Simulation summary

| Compound | Symmetry | Theory | Volume [Å³/atom] | experiment |
|---|---|---|---|---|
| Nb2TaTi | Fm-3m | PBE | 17.9 | - |
| Al5Ta4W6 | Cmmm | PBE | 16.1 | - |
| Ca2CuP3Zn2 | P3m1 | r2SCAN+rVV10 | 18.6 | Ca2CuP3Zn2 (P63/mmc): volume = 19.04 Å³/atom (diffraction) |
| GaNaS4Si | I-4 | HSEsol | 23.2 | - |
| BaIn2Pt | Cmcm | r2SCAN | 27.1 | - |
| INaTe2Tl4 | I4/mcm | r2SCAN+rVV10 | 32.6 | - |
| BiCaF7 | P2_1/m | r2SCAN | 14.7 | - |
| CoF6Zn | R-3 | r2SCAN+U | 11.2 | - |
| CaFeMo2O8 | I-4 | r2SCAN | 11.9 | - |
| AsGe2Te2 | R-3m | r2SCAN+rVV10 | 26.3 | - |
| Li10Be2O7 | P-1 | PBE | 8.3 | - |
| Th3Si4Cl2 | P-3m1 | r2SCAN+rVV10 | 23.2 | - |